hybrid DFT (HSE06) gives PNO (space group Cc, No. 9) a computed largest energy gap near the Fermi level of 6.718 eV and a computed HOMO-LUMO energy gap ΔEHL of 6.718 eV.
HISS gives a Sc substitutional on Sr (Sc_Sr) in tetragonal SrHfO₃ (1 in 6) (remark: doubtful: the cell's symmetry or starting geometry may have kept it from a lower structure) a computed largest energy gap near the Fermi level of 4.115 eV and a computed HOMO-LUMO energy gap ΔEHL of 2.385 eV. Experimentally, undoped SrHfO3 (cubic perovskite, Pm-3m) has a band gap of 6.1 eV.
rVV10 predicts that a neutral N-site vacancy (V_N) in CoCNO₂H₅Cl₂ (space group C2/c, No. 15) (48-atom cell) has a computed largest energy gap near the Fermi level of 0.795 eV and a computed HOMO-LUMO energy gap ΔEHL of 0.000 eV.
hybrid DFT (HSE06) gives a neutral Te-site vacancy (V_Te) (site 2 of 7) in CdHg₆Te₇ (space group R3m, No. 160) (42-atom cell) a computed largest energy gap near the Fermi level of 0.454 eV and a computed HOMO-LUMO energy gap ΔEHL of 0.454 eV.
hybrid DFT (HSE06) gives a neutral Zn-on-Hg antisite (site 1 of 2) in HgZn3S4 (space group R3m) (48-atom cell) a computed largest energy gap near the Fermi level of 1.669 eV and a computed HOMO-LUMO energy gap ΔEHL of 1.669 eV.
hybrid DFT (HSE06) predicts that a Sb substitutional on Sn (Sb_Sn) in RbSn₂Cl₅ (space group Fmmm, No. 69) (1 in 8) (remark: doubtful) has a computed largest energy gap near the Fermi level of 1.716 eV.
DFT (r2SCAN) gives neutral F at an interstitial site (Fᵢ) in CdCoC₂O₆ (space group R3̄, No. 148) (40-atom cell) (remark: doubtful) a computed largest energy gap near the Fermi level of 1.102 eV.
DD-r2SCANH gives Mg₂Cd₂ZnS₅ (space group Imm2, No. 44) a computed largest energy gap near the Fermi level of 3.682 eV and a computed HOMO-LUMO energy gap ΔEHL of 3.682 eV.
DFT-PBEsol gives a neutral Al interstitial in InAlSb2 (space group Pm) (48-atom cell) a computed largest energy gap near the Fermi level of 0.538 eV and a computed HOMO-LUMO energy gap ΔEHL of 0.000 eV.
B3PW91 predicts that a neutral Cu-site vacancy (V_Cu) in CuInAl₄O₈ (space group F4̄3m, No. 216) (56-atom cell) has a computed largest energy gap near the Fermi level of 1.302 eV, a computed HOMO-LUMO energy gap ΔEHL of 0.000 eV, a total spin magnetic moment of the cell of 1 μ_B and a maximum spin magnetic moment on a single atom of 0.285 μ_B.
DD-RSH-CAM gives a neutral F-site vacancy (v_F) (site 3 of 5) in Li₃VOF₅ (space group P1, No. 1) (30-atom cell) (remark: doubtful) a computed largest energy gap near the Fermi level of 4.519 eV.
r2SCAN+rVV10 predicts that Mg₂SiO₄ (space group P3̄m1, No. 164) has a computed largest energy gap near the Fermi level of 5.608 eV and a computed HOMO-LUMO energy gap ΔEHL of 5.608 eV. Measurements on Mg2SiO4 (Pnma) find an optical gap of 8.4 eV (optical absorption and reflectivity).
hybrid DFT (HSE06) gives a Pt substitutional on Mo (Pt_Mo) in layered hexagonal MgMoN₂ (1 in 8) a computed largest energy gap near the Fermi level of 0.411 eV and a computed HOMO-LUMO energy gap ΔEHL of 0.000 eV.
GW (G0W0 from r2SCAN) gives a neutral Se antisite on the S site (Se_S) (site 2 of 3) in Mo₂S₃Se (space group Pmc2₁, No. 26) (24-atom cell) a computed largest energy gap near the Fermi level of 1.316 eV and a computed HOMO-LUMO energy gap ΔEHL of 1.316 eV. When Mo2S3Se (alloy, P63/mmc) is measured, the optical gap is 1.79 eV (1 layer, photoluminescence).
DFT (r2SCAN) gives Ge₈Ru₂AsP₇ (space group P1, No. 1) (close pair) a computed largest energy gap near the Fermi level of 1.226 eV and a computed HOMO-LUMO energy gap ΔEHL of 1.226 eV.
HSE06+D3(BJ) predicts that a neutral Se-on-Pt antisite (site 2 of 5) in Pt5S4Se6 (space group P3m1) (60-atom cell) has a computed largest energy gap near the Fermi level of 0.337 eV and a computed HOMO-LUMO energy gap ΔEHL of 0.337 eV.
hybrid DFT (HSE06) predicts that a neutral Br-site vacancy (V_Br) in Ba₂AuO₂Br (space group R3̄m, No. 166) (24-atom cell) has a computed largest energy gap near the Fermi level of 2.459 eV, a computed HOMO-LUMO energy gap ΔEHL of 0.616 eV, a total spin magnetic moment of the cell of 1 μ_B and a maximum spin magnetic moment on a single atom of 0.012 μ_B.
hybrid DFT (HSE06) predicts that N substituting for O (site 1 of 4) in LaCrO4 (space group P21/c) (1 in 16) (remark: doubtful) has a computed largest energy gap near the Fermi level of 2.303 eV.
DD-RSH-CAM predicts that a Re substitutional on Ta (Re_Ta) in TaNbO₅ (space group Cc, No. 9) (1 in 4) has a computed largest energy gap near the Fermi level of 2.754 eV, a computed HOMO-LUMO energy gap ΔEHL of 2.754 eV and a total spin magnetic moment of the cell of 2 μ_B.
DFT (r2SCAN) predicts that Pb substituting for Zr in ZrO2 (space group P42/nmc) (1 in 8) has a computed largest energy gap near the Fermi level of 3.079 eV and a computed HOMO-LUMO energy gap ΔEHL of 3.079 eV. As measured, undoped ZrO2 (tetragonal, P42/nmc) has a band gap of 5.8 eV.
B3LYP gives a neutral S interstitial in Cd4SSe3 (space group Pm) (32-atom cell) a computed largest energy gap near the Fermi level of 1.406 eV and a computed HOMO-LUMO energy gap ΔEHL of 1.406 eV.
HSE12 gives Li₂MnBr₅ (space group Cm, No. 8) a computed largest energy gap near the Fermi level of 2.511 eV, a computed HOMO-LUMO energy gap ΔEHL of 1.931 eV and a maximum spin magnetic moment on a single atom of 4.070 μ_B.
DD-r2SCANH gives ThFe4P12 (space group Im-3) a computed largest energy gap near the Fermi level of 0.990 eV and a computed HOMO-LUMO energy gap ΔEHL of 0.990 eV.
hybrid DFT (HSE06) predicts that a neutral Sr vacancy (5-fold site) in Sr2CdAs2 (space group Cmc21) (30-atom cell) has a computed largest energy gap near the Fermi level of 1.223 eV and a computed HOMO-LUMO energy gap ΔEHL of 0.000 eV.